We ran GGA-PBE on rocksalt ZrS and found that its mean atomic volume is 17.7 A^3/atom. Experimentally, ZrS (P4/nmm) has a volume of 19.88 Å³/atom (diffraction).
When SnZrPb₂O₆ (R3m, rhombohedral) is calculated with GGA-PBE, the cell length a is 5.883 angstrom, the cell length c is 14.66 angstrom, the mass density is 8.166 g/cc and the average nearest-neighbor distance ⟨d_NN⟩ is 2.137 angstrom.
We ran MACE-MPA-0 (machine-learned potential) on Cd₆S₅Se (Cm, monoclinic) (+3% biaxial strain in the (001) plane) and found that its mean atomic volume is 27.5 A^3/atom.
We ran PET-MAD-S 1.6 (machine-learned potential) on ScNa₃I₆ (Fm3̄m, cubic) (at 1.5 GPa) and found that its mean atomic volume is 38.0 A^3/atom.
We ran PET-OMAD-S (machine-learned potential) on Cu2O (Pn-3m) (-1.2% biaxial strain in the (111) plane) and found that its mean atomic volume is 12.6 A^3/atom. Measurements on unstrained Cu2O (Pn-3m) find a volume of 12.97 Å³/atom (diffraction).
When lonsdaleite Ge is calculated with GGA-PBEsol, the bulk modulus K is 66 GPa. As measured, Ge (Fd-3m) has a bulk modulus of 77.2 GPa.
When rutile MnF₂ is calculated with MACE-MPA-0 (machine-learned potential) (remark: not the ground state), the mean atomic volume is 13.9 A^3/atom. As measured, MnF2 (P42/mnm) has a volume of 13.10 Å³/atom (diffraction).
We ran SCAN on a two-dimensional (2D) nanosheet of BiSbTe₃ and found that its CBM depth below vacuum is 4.36 eV.
When Al2PAs (P3m1) is calculated with GFN1-xTB (tight binding), the bulk modulus K is 69 GPa.
We ran GGA-PBE on Nb3Sb (Pm-3n) (+2% uniaxial strain along [110], other dimensions held) and found that its average nearest-neighbor distance ⟨d_NN⟩ is 2.733 angstrom, its shortest Sb–neighbor distance in the first coordination shell is 2.961 angstrom and its longest Sb bond length in the first coordination shell is 2.998 angstrom.
When Sn₈AuNi (C222, orthorhombic) (+1% biaxial strain in the (001) plane) is calculated with GGA-PBEsol (remark: doubtful), the energy difference ΔE with respect to the unstrained lattice is 2.030 meV per atom.
When Pt (Im3̄m, cubic) is calculated with RPBE (remark: doubtful: it includes the strain energy of another functional's geometry), the energy relative to fcc is 99.12 meV per atom.
When cubic ZrBaO₃ is calculated with GGA-PBEsol, the formation energy per atom is -3.38 eV per atom. Experiment gives ZrBaO3 (Pm-3m) a formation enthalpy of -1779 kJ/mol (cubic perovskite, powder, 298.15 K, bomb calorimetry).
We ran GGA-PBEsol on PdCoSi₂ (P2₁, monoclinic) (+2% biaxial strain in the (001) plane, other dimensions held) and found that its average nearest-neighbor distance ⟨d_NN⟩ is 2.396 angstrom, its shortest Co–neighbor distance in the first coordination shell is 2.365 angstrom and its longest Co bond length in the first coordination shell is 2.922 angstrom.
When MnCa₃O₄ (C2/m, monoclinic) (+0.5% biaxial strain in the (010) plane) is calculated with GGA-PBEsol, the max. atomic spin moment m_s is 4.316 Bohr magnetons, the energy difference ΔE with respect to the unstrained lattice is 0.409 meV per atom and the direction-averaged in-plane stress σ_ip (positive for tension) is 1.167 GPa.
We ran GGA-PBEsol on Ni₉PtCoMn (P4mm, tetragonal) and found that its magnetic moment per atom is 0.90 μB per atom.
When CeLaB₆C₆ (R3m, rhombohedral) is calculated with GGA-PBEsol, the mean atomic volume is 9.6 A^3/atom.
We ran DFT-LDA on ZrSnS3Te (P3m1) and found that its DOS near E_F (about ±0.4 eV) is 0.243 states/eV per atom.
We ran LAK on CrTaO2S2 (Cmmm) and found that its magnetic moment per atom is 0.47 μB per atom.
We ran GGA-PBEsol on rhombohedral AlLaO₃ (R3̄c, rhombohedral) and found that its total (electronic + ionic) dielectric constant is 26.7. When it is measured, the static permittivity is 24 (perovskite, 300 K, length-dependent impedance measurement).
We ran GGA-PBE on ordered Mg₀.₅Zn₀.₅F₂ (Cmmm, orthorhombic) (-0.8% uniaxial strain along [010]) and found that its mean atomic volume is 11.9 A^3/atom.
When double perovskite MoCoBa₂O₆ (at 10 GPa) is calculated with GGA-PBEsol, the DOS near E_F (about ±0.2 eV) is 0.423 states/eV per atom, the spin polarization P close to the Fermi level is -87.37 % and the max. atomic spin moment m_s is 2.583 Bohr magnetons. In the lab, MoCoBa2O6 (Fm-3m) at ambient pressure shows an ordered moment of 2 μB (for Co, 4 K, neutron diffraction).
We ran revPBE on Pb2TiO4 (I4/mmm) and found that its computed lowest direct bandgap is 1.466 eV.
When VSn4S9Se (P3m1) (+1.2% biaxial strain in the (0001) plane) is calculated with DFT-LDA, the magnetic moment per atom is 0.07 μB per atom.
When ZnCa₂O₃ (P6̄m2, hexagonal) is calculated with optB86b-vdW, the electron effective mass m* is 0.34 mₑ.
We ran GGA-PBE on ordered KTa₀.₅Nb₀.₅O₃ (R3m, rhombohedral) (+0.75% biaxial strain in the (0001) plane) and found that its electron effective mass m* is 0.69 mₑ.
We ran GGA-PBE on TiO₂ (P3₁21, trigonal) (-1.5% uniaxial strain along [0001]) and found that its mean atomic volume is 20.1 A^3/atom. In experiments on unstrained TiO2 (P42/mnm), the volume is 10.41 Å³/atom (diffraction).
We ran MACE-MPA-0+D3(BJ) (machine-learned potential) on ordered InSe₀.₆₂₅S₀.₃₇₅ (P3m1, trigonal) and found that its single-crystal elastic constant C44 is 11.03 GPa.
When ZnCr₃N (Pm3̄m, cubic) is calculated with PET-OMat-S (machine-learned potential), the mean atomic volume is 11.3 A^3/atom.
When W3ReO12 (Cm) (at 5 GPa) is calculated with r2SCAN meta-GGA, the cell length a is 10.66 angstrom, the b-axis length is 10.67 angstrom, the cell length c is 3.789 angstrom, the mass density is 7.161 g/cc and the average nearest-neighbor distance ⟨d_NN⟩ is 1.822 angstrom.
When Al₂Se₃ (R3, rhombohedral) (+2.25% biaxial strain in the (0001) plane) is calculated with PBE+D4, the computed E_gap is 0.84 eV. In experiments on unstrained Al2Se3 (wurtzite, P63mc), the band gap is 3.1 eV (298 K).
When RuSrO₃ (I4/mcm, tetragonal) is calculated with GGA-PBE, the mean atomic volume is 12.4 A^3/atom. Experiment gives RuSrO3 (Pnma) a volume of 12.08 Å³/atom (diffraction).